| crystal | space group | experimental value | theory | cell volume per atom [A^3/atom] |
|---|---|---|---|---|
| fcc K | - | K (Im-3m): volume = 71.77 Å³/atom (66 K, diffraction) | PBEsol | 70 |
| Bi2VSbO8 | I-4 | - | PET-OMAD-S (machine-learned potential) | 13 |